## CuGe2P3 (space group No. 44)
r²SCAN results
unit-cell parameter a: 3.784 Å
lattice parameter b: 11.31 Å
unit-cell parameter c: 5.366 Å
D_calc: 4.365 g/cc
avg. NN distance rNN: 2.270 Å
shortest interatomic distance: 2.252 Å
experiment: CuGe2P3 (phase not stated): density = 4.318 g/cm³

## chalcopyrite CuAlS2 (space group I-42d), Pt substituting for Al, 1 in 8
r²SCAN results
unit-cell parameter a: 5.293 Å
unit-cell parameter c: 10.52 Å
average distance from the dopant site to its 4 nearest neighbors: 2.347 Å
relative change in mean atomic volume: 0.350 %

## ordered MoS0.25Se1.5Te0.25 (space group No. 156), As substituting for Se (As_Se) (site 2 of 6), 1 in 24
r2SCAN+D3(BJ) results
unit-cell parameter a: 3.314 Å
unit-cell parameter c: 25.96 Å
average distance from the dopant site to its 3 nearest neighbors: 2.497 Å
relative change in mean atomic volume: -0.564 %

## ordered Sc0.125In0.125Al0.75N (space group No. 12)
r²SCAN results
unit-cell parameter a: 19.53 Å
lattice parameter b: 2.957 Å
unit-cell parameter c: 5.097 Å
angle β between the conventional lattice vectors a and c: 94.96 degrees

## Nb2Si3C5 (space group No. 156), B substituting for C (B_C) (site 3 of 5), 1 in 20
r²SCAN results
unit-cell parameter a: 3.178 Å
unit-cell parameter c: 13.68 Å
average distance from the dopant site to its 4 nearest neighbors: 2.085 Å
relative change in mean atomic volume: 0.557 %

## LiNi2Si (space group No. 225)
r²SCAN results
unit-cell parameter a: 5.487 Å
D_calc: 6.130 g/cc
avg. NN distance rNN: 2.376 Å
shortest interatomic distance: 2.376 Å

## CdAl4Sb4S (space group R3m), Se substituting for Sb (site 3 of 4), 1 in 16
r²SCAN results
unit-cell parameter a: 4.345 Å
unit-cell parameter c: 52.37 Å
average distance from the dopant site to its 4 nearest neighbors: 2.602 Å
relative change in mean atomic volume: -0.718 %

## MnCo2Ge (space group No. 225)
r²SCAN results
unit-cell parameter a: 5.685 Å
experiment: a = 5.76 Å (polycrystal, 295 K, X-ray diffraction)

## wolframite nickel(II) tungstate, Au substituting for Ni (Au_Ni), 1 in 4
r²SCAN results
remark: not the ground state
unit-cell parameter a: 4.655 Å
lattice parameter b: 5.779 Å
unit-cell parameter c: 4.950 Å
average distance from the dopant site to its 6 nearest neighbors: 2.219 Å
relative change in mean atomic volume: 4.666 %

## In3S4 (space group I41/amd)
r²SCAN results
unit-cell parameter a: 7.810 Å
unit-cell parameter c: 11.05 Å

## ordered Rb0.8K0.2I (space group No. 139)
HSE results
unit-cell parameter a: 5.229 Å
unit-cell parameter c: 36.92 Å
D_calc: 3.341 g/cc
avg. NN distance rNN: 3.659 Å
shortest interatomic distance: 3.609 Å

## MnIn2SnO6 (space group No. 148)
r²SCAN results
remark: not the ground state
unit-cell parameter a: 5.496 Å
unit-cell parameter c: 14.85 Å